Computed values

At the r2SCAN+rVV10 level, GeReF8 (P4/mbm) shows a volume of 11.8 A^3/atom.
According to r2SCAN+rVV10, NpSe2 (Immm) has a volume of 25.2 A^3/atom.
In the lab, Tl3TaS4 (I-43m) shows a volume of 28.20 Å³/atom (diffraction). According to rev-vdW-DF2, Tl₃TaS₄ (I4̄3m, #217) has a volume of 28.5 A^3/atom.
At the DFT (r2SCAN) level, PbWS₂ (P6₃/mmc, #194) shows a volume of 23.4 A^3/atom.
At the hybrid DFT (HSE06) level, LuAgF4 (Cm) shows a volume of 12.8 A^3/atom.
According to r2SCAN+U, Mn₂O(BO₃) (P2₁/c, #14) has a volume of 10.3 A^3/atom.
At the DFT (PBE) level, HfTaRu₂Sb₂ (I4̄2d, #122) shows a volume of 20.4 A^3/atom.
At the DFT (r2SCAN) level, UMoB4 (Cmmm) (no spin) shows a volume of 10.4 A^3/atom.
According to r2SCAN+rVV10, CoBO₂F (C2, #5) has a volume of 10.3 A^3/atom.
Experiment gives BaPbF6 (R-3m) a volume of 15.08 Å³/atom (diffraction). According to r2SCAN+rVV10, BaPbF6 (R-3) has a volume of 14.6 A^3/atom.
At the optB86b-vdW level, Re2TeSe3 (P-1) shows a volume of 22.2 A^3/atom.
According to DFT (r2SCAN), TlSrLaCuO₅ (Aem2, #39) has a volume of 14.0 A^3/atom.
According to PBE0, ilmenite-type magnesium metastannate has a volume of 11.2 A^3/atom.
In experiments on BaBPO5 (P3121), the volume is 12.77 Å³/atom (diffraction). At the DFT (r2SCAN) level, BaBPO5 (P3121) shows a volume of 12.9 A^3/atom.
At the DFT (r2SCAN) level, EuZn₂Al₂ (I4/mmm, #139) shows a volume of 19.4 A^3/atom.
At the rev-vdW-DF2 level, CsMo₂Br₇ (Fmm2, #42) shows a volume of 29.0 A^3/atom.
At the DFT (r2SCAN) level, SrNi₂AsP (P4/nmm, #129) shows a volume of 17.5 A^3/atom.
In the lab, ScGa2 (Imma) shows a volume of 18.06 Å³/atom (diffraction). At the DFT (PBE) level, ScGa₂ (P6/mmm, #191) shows a volume of 17.9 A^3/atom.
According to r2SCAN+rVV10, vacancy-ordered double perovskite cesium hexabromostannate (Fm3̄m, #225) has a volume of 34.9 A^3/atom.
According to DFT (r2SCAN), Cu2Mn2SiTe5 (C2) has a volume of 28.0 A^3/atom.
At the DFT (PBE) level, AgS₂ (Pnnm, #58) shows a volume of 20.6 A^3/atom.
At the DFT (r2SCAN) level, Li₂NiSi₃ (R3̄m, #166) shows a volume of 13.4 A^3/atom.
According to DFT (r2SCAN), LiPd2F5 (P21/m) has a volume of 14.4 A^3/atom.
Experiment gives Ba2ThS6 (P42/nmc) a volume of 26.68 Å³/atom (100 K, diffraction). At the r2SCAN+rVV10 level, Ba₂ThS₆ (I4₁/amd, #141) shows a volume of 26.2 A^3/atom.
Experiment gives GdRh3B (Pm-3m) a volume of 14.64 Å³/atom (diffraction). At the DFT (PBE) level, perovskite-type GdRh₃B shows a volume of 15.0 A^3/atom.
According to DFT (r2SCAN), Pr₂MgO₄ (Pbam, #55) has a volume of 14.1 A^3/atom.
Experimentally, Cs2CuNbSe4 (Fddd) has a volume of 33.39 Å³/atom (293 K, diffraction). At the r2SCAN+rVV10 level, Cs₂CuNbSe₄ (Fddd, #70) shows a volume of 32.9 A^3/atom.
At the DFT (r2SCAN) level, NaCaP (P6̄2m, #189) shows a volume of 22.6 A^3/atom.
At the r2SCAN+rVV10 level, BiCuOSe (bismuth copper oxyselenide) (P4/nmm, #129) shows a volume of 17.1 A^3/atom.
When CaTa4O11 (P6322) is measured, the volume is 12.84 Å³/atom (diffraction). At the hybrid DFT (HSE06) level, CaTa₄O₁₁ (P6₃22, #182) shows a volume of 12.8 A^3/atom.
At the DFT (r2SCAN) level, BaCu₂GeP₃ (P4₂/mmc, #131) shows a volume of 20.0 A^3/atom.
At the HSEsol level, CaMgPoTe (I2₁2₁2₁, #24) shows a volume of 39.4 A^3/atom.